Simulation summary

formula & space group & system & experiment & method & remark & result \\
\hline
CaY2Al9 & R-3m & substitutional W on the Ca site, 1 in every 4 substituted & - & BLYP & - & average DOS within approximately ±0.4 eV of the Fermi level 0.496 states/eV per atom \\
WC-type HfS & P-6m2 & P substituting for S, 1 in 18 & - & r2SCAN+SOC & - & average DOS within approximately ±0.4 eV of the Fermi level 0.181 states/eV per atom \\
Ga2Te5 & I4/m & substitutional Mo on the Te site (4-fold site), 1 in every 20 substituted & Ga2Te5 (I4/m): smallest direct gap = 1.36 eV (film, optical absorption corrected for scattering) & HSE06 & - & calculated maximum bandgap in the neighbourhood of the Fermi energy 1.529 eV; calculated energy gap between occupied and unoccupied states 1.529 eV; total magnetic moment per cell 4 μB; largest atomic spin magnetic moment 3.282 μB \\
half-Heusler ZrNiGe(110) surface & - & t_film = 8.2 Å & - & HSE06 & - & calculated direct band gap 0.500 eV \\
Pt3AuSb8 & R-3 & substitutional Sn on the Sb site (next to 1 Au, 2 Pt and 1 Sb), 1 in every 16 substituted & - & vdW-DF-cx & doubtful: it includes the strain energy of another functional's geometry & energy of substitution -0.2 eV \\
6R-TaS2 & R3m & substitutional Rh on the Ta site (site 1 of 2), 1 in every 8 substituted & - & LDA & - & average DOS within approximately ±0.4 eV of the Fermi level 0.475 states/eV per atom \\
K2IrF6 & P-3m1 & - & - & GW (G0W0@r2SCAN) & - & calculated energy gap between occupied and unoccupied states 3.332 eV \\
NiMoF6 & R-3 & neutral interstitial Cu, supercell of 32 atoms & - & r2SCAN & - & total magnetic moment per cell 1 μB \\
NbCo3(0001) surface & R-3m & t_film = 14.4 Å & - & SevenNet-l3i5 (machine-learned potential) & - & E_surf 1.9 J/m² \\
V3Zn3Al & P63/m & (0001) surface, 4.3 Å film & - & PBEsol & - & vacuum work function 4.6 eV \\
Sc4CoPd2Zn & R-3m & (10-10) surface, 5.3 Å film & - & mBEEF & - & vacuum work function 3.4 eV \\
C54 RuAl2 & - & substitutional Na on the Al site, x_Na = 25% & - & PBEsol+DMFT & - & maximum PM-phase persistent d-shell moment 0.146 μB; highest instantaneous on-site magnetic moment of the d electrons 1.411 μB \\
HfTi2O(100) surface & Cmmm & t_film = 11.4 Å & - & PBEsol & - & average DOS within approximately ±0.2 eV of the Fermi level 0.862 states/eV per atom \\
SrPdZnGa & R3m & substitutional Hf on the Sr site, 1 in every 8 substituted & - & r2SCAN & - & energy of substitution 1.8 eV \\
Sc2InN3(100) surface & P4/nmm & t_film = 6.4 Å & - & HSE06 & - & ionization potential (IP) 4.0 eV \\
Sr3CaAu8Al4 & Imm2 & - & - & r2SCAN & - & average DOS within approximately ±0.4 eV of the Fermi level 0.412 states/eV per atom; alloy formation enthalpy from the P63/mmc parent compounds CaAu2Al and SrAu2Al 7.754 meV atom⁻¹ \\
HfZrVS6 & R3 & freestanding sheet, 1-layer-thick film & - & PBEsol+SOC & - & average DOS within approximately ±0.2 eV of the Fermi level 0.565 states/eV per atom; largest atomic spin magnetic moment 1.028 μB; largest orbital moment magnitude on any atom 0.020 μB \\
ScRhZn4 & F-43m & substitutional Nb on the Sc site, 1 in every 4 substituted & - & HSE06 & - & calculated energy gap between occupied and unoccupied states 0.000 eV; total magnetic moment per cell 2 μB; largest atomic spin magnetic moment 1.303 μB \\
orthorhombic Sb2Se3 & - & - & a = 11.781, b = 3.977, c = 11.631 Å (powder X-ray diffraction, on the paper's own axes), density = 5.88 g/cm³ (antimonselite) & rev-vdW-DF2 & - & lattice parameter a 11.90 Å; b-axis length 4.019 Å; cell parameter along the c axis 11.45 Å; calculated density 5.827 g/cc; average nearest-neighbor distance 2.701 Å; average layer-to-layer distance 5.949 Å \\
In2GaPSb2(100) surface & I-4m2 & t_film = 6.6 Å & - & r2SCAN & - & E_surf 0.6 J/m² \\
H2MgHgO2F2 & Pm & - & - & r2SCAN & doubtful: the cell and its end members may not have kept one structure & alloy formation enthalpy from the Pmn21 parent compounds HMgOF and HHgOF 13.70 meV atom⁻¹ \\
Hg2SiTe4 & I-42m & neutral Si-site vacancy, 35-atom host supercell, chemical potentials taken from the elemental phases & - & PET-OMAD-S (machine-learned potential) & - & ΔE_f 2.3 eV \\
Hf5CoZn4(110) surface & P4/mmm & t_film = 6.8 Å & - & v2-sregTM & - & vacuum work function 4.4 eV \\
CrCoP & Pnma & - & - & r2SCAN & - & total magnetic moment per atom 1.2 μ_B/atom \\